DFT results

orthorhombic BeAl₂SiN₄ [C222₁]; DFT-r2SCAN; average volume per atom 9.7 Å³/atom
Mo2Ge3Si [P4mm]; DFT-r2SCAN; density ρ 8.29 g/cc; energy relative to competing phases 55 meV atom⁻¹; cohesive energy (E_coh) 4.77 eV atom⁻¹; density of states at the Fermi energy 0.09 per eV per atom
tetragonal CoNi₂Ga₄ [I4/mmm]; DFT-r2SCAN; ΔEf -0.28 eV atom⁻¹
tetragonal TiVO₄ [I4₁md]; r²SCAN+U (remark: the magnetic order is undecided); magnetic energy difference ΔE = E_other − EFM (lowest-energy other order) 1 meV per magnetic atom
orthorhombic Sr₂SnO [Cmcm]; HSEsol; average volume per atom 25.5 Å³/atom
HfB2O5 [P21/c], (10-2) surface; DFT-r2SCAN; E_surf 1.29 J/m2
cubic LiCu₃TiTe₄ [P4̄3m]; DFT-r2SCAN; bulk modulus K 41 GPa
CsTa2Se4 [Pmm2]; DFT-r2SCAN; bulk modulus K 44 GPa
monoclinic CdAl₂SiP₄(210) slab [Pc]; r²SCAN+rVV10; E_surf 0.92 J/m2
Se4S [C2]; DFT-r2SCAN; bulk modulus K 13 GPa
triclinic Ag₁₅GaRhSn₇Se₈S₁₆ [P1]; DFT-HSE06; calculated band gap Eg 1.08 eV
monoclinic Zn₅Si₂₈P₄ [P2/m]; r²SCAN+rVV10; average volume per atom 21.0 Å³/atom
orthorhombic Ti₃InGaB₄ [Pmn2₁]; DFT-PBEsol; ΔEf -0.81 eV atom⁻¹
cubic Y₃₂ON₃₁ [Pm3̄m], spin polarization neglected; DFT-r2SCAN; average volume per atom 14.6 Å³/atom
monoclinic La₂RuVO₆(111̄) slab [P2₁/c]; DFT-r2SCAN; E_surf 1.52 J/m2
rhombohedral lead metastannate [R3̄]; DFT-HSE06; calculated minimum vertical gap between the valence and conduction bands 4.40 eV; calculated electronic band gap Eg with SOC included 4.16 eV; vs measured: PbSnO3 (Fd-3m): band gap = 2.8 eV (powder, UV-vis diffuse reflectance)
orthorhombic BeCN₂ [Cmc2₁], hydrogen interstitial (Hᵢ); a hydrogen-like model (on r²SCAN's band mass) (remark: a hydrogen-like estimate); position of the defect's donor level below E_CBM 0.13 eV; ionisation energy of the defect's deepest level with respect to the closer band edge 0.13 eV
Zr4W3Re5 [R-3m]; DFT-r2SCAN; density ρ 14.36 g/cc; energy relative to competing phases 12 meV atom⁻¹; cohesive energy (E_coh) 7.34 eV atom⁻¹; density of states at the Fermi energy 0.78 per eV per atom
hexagonal Ta₃CdP₂S₂ [P6̄2m]; DFT-r2SCAN; modulus of elasticity in shear 45 GPa; Young modulus 117 GPa
Mg2Be3(PO4)3(OH)·6H2O [P63]; r²SCAN+U, scaled to measurement; photoluminescence (PL) emission energy of divalent manganese from r2SCAN with a Hubbard U correction 1.94 eV
tetragonal Ir₆BeZnGa₄ [P4mm]; DFT-PBEsol; calculated band gap Eg 0.00 eV
TiBeP [P63/mmc], (10-13) surface; DFT-r2SCAN; E_surf 0.97 J/m2
hexagonal Ba₃Ca₄H₁₂BrCl [P6̄], substitutional sodium impurity at the calcium site (Na_Ca); derived from HSE06, and from the study of a defect (r²SCAN, against HSE06's band edges); impurity acceptor level depth, measured from the closest band edge 2.07 eV
monoclinic CaAlBO₄ [P2₁]; DFT-r2SCAN; energy relative to competing phases 56 meV atom⁻¹
cubic HfNi₄Zn [F4̄3m]; DFT-r2SCAN; average volume per atom 12.4 Å³/atom
Ni5Zn8 [I-43m], (321) surface, no spin; DFT-r2SCAN; E_surf 1.63 J/m2
Zn2BeS3 [Cc], (010) surface; r²SCAN+rVV10; E_surf 0.68 J/m2
tetragonal Y₅GaS₄ [I4/m]; DFT-r2SCAN; density ρ 4.82 g/cc; energy relative to competing phases -2 meV atom⁻¹; cohesive energy (E_coh) 5.52 eV atom⁻¹; density of states at the Fermi energy 0.29 per eV per atom
monoclinic Ca₈Zn₂Zr₃O₁₆ [C2/m]; DFT-r2SCAN; total magnetic moment per atom 0.00 μB/atom
triclinic MgCd₂ZnGe₄N₈(010) slab [P1], against: water; HSE06, as a correction to r²SCAN+rVV10 (remark: about 0.5 eV more on a face of like energy); HSE06 ionization potential 6.30 eV; E_vac − EC (HSE06) 3.21 eV
orthorhombic ZnMo₂O₄ [Pbcm]; r²SCAN+U; total magnetic moment per atom 0.00 μB/atom
monoclinic Cu₂BeSiSe₂S₂ [Pc]; a search for surface states (r²SCAN); calculated energy range of the band gap covered by surface states 0.06 eV; calculated intrusion of filled surface bands into the bulk gap 0.00 eV; calculated extent of unoccupied surface states into the band gap 0.06 eV